Within DFT (PBEsol), a freestanding sheet of C (under an in-plane biaxial strain of +1.6%) (remark: without LO-TO splitting) is found to have a highest Γ-point phonon frequency of 1497 cm⁻¹.
Within MACE-MPA-0 (machine-learned potential), InGaAsBi (Cm) (remark: without LO-TO splitting) is found to have a highest Γ-point phonon frequency of 209 cm⁻¹.
Sn$_{7}$C (tin carbide) (P$\bar{4}$3m, cubic) (biaxially strained by -1.5% in the (001) plane) was studied in GFN1-xTB (tight binding) (remark: without LO-TO splitting), where its highest Γ-point phonon frequency equals 498 cm⁻¹.
ordered Cd$_{0.5}$Zn$_{0.5}$Se (R3m, rhombohedral) was studied in DFT (PBEsol) (remark: without LO-TO splitting), where its highest Γ-point phonon frequency equals 226 cm⁻¹.
Pb$_{9}$Si (lead silicide) (R3m, rhombohedral) was studied in PET-OMAD-S (machine-learned potential) (remark: without LO-TO splitting), where its highest Γ-point phonon frequency equals 254 cm⁻¹.
Within PET-OMat-S (machine-learned potential), TaNiGa$_{2}$ intermetallic (I4/mmm, tetragonal) (remark: doubtful: it relaxed to a cell whose proportions differ from the given one's by over 8%; without LO-TO splitting) is found to have a highest Γ-point phonon frequency of 211 cm⁻¹.
Within RPBE, 4H-SiC (P6$_{3}$mc, hexagonal) (remark: without LO-TO splitting) is found to have a highest Γ-point phonon frequency of 905 cm⁻¹. When SiC (3-layer polytype, F-43m) is measured, the highest zone-centre phonon is 795 cm⁻¹ (Raman).
Within SevenNet-l3i5 (machine-learned potential), MoVN2 (Pmm2) (remark: without LO-TO splitting) is found to have a highest Γ-point phonon frequency of 625 cm⁻¹.
Within MACE-MPA-0 (machine-learned potential), Ni$_{6}$BSn$_{2}$ (P$\bar{6}$2m, hexagonal) (remark: without LO-TO splitting) is found to have a highest Γ-point phonon frequency of 494 cm⁻¹.
Within MACE-MPA-0 (machine-learned potential), ordered Hg$_{0.5}$Cd$_{0.5}$Se (P3m1, trigonal) (remark: without LO-TO splitting) is found to have a highest Γ-point phonon frequency of 160 cm⁻¹.
In$_{3}$Sn intermetallic (C2/m, monoclinic) was studied in DFT (PBEsol) (remark: without LO-TO splitting), where its highest Γ-point phonon frequency equals 111 cm⁻¹.
Within PET-MAD-S 1.6 (machine-learned potential), ZrNbN$_{2}$ (zirconium niobium nitride) (I4$_{1}$/amd, tetragonal) (remark: without LO-TO splitting) is found to have a highest Γ-point phonon frequency of 487 cm⁻¹.
Pb2HfNbO6 (Fm-3m) was studied in MACE-MPA-0 (machine-learned potential) (remark: without LO-TO splitting), where its highest Γ-point phonon frequency equals 692 cm⁻¹.
Within GFN1-xTB (tight binding), B2NP (Amm2) (remark: without LO-TO splitting) is found to have a highest Γ-point phonon frequency of 1358 cm⁻¹.
HfZrTi$_{2}$Si$_{4}$ (hafnium zirconium titanium silicide) (Pm, monoclinic) was studied in MACE-MPA-0 (machine-learned potential) (remark: without LO-TO splitting), where its highest Γ-point phonon frequency equals 384 cm⁻¹.
rock-salt TiC (Fm-3m) was studied in DFT (PBEsol) (remark: without LO-TO splitting), where its highest Γ-point phonon frequency equals 540 cm⁻¹.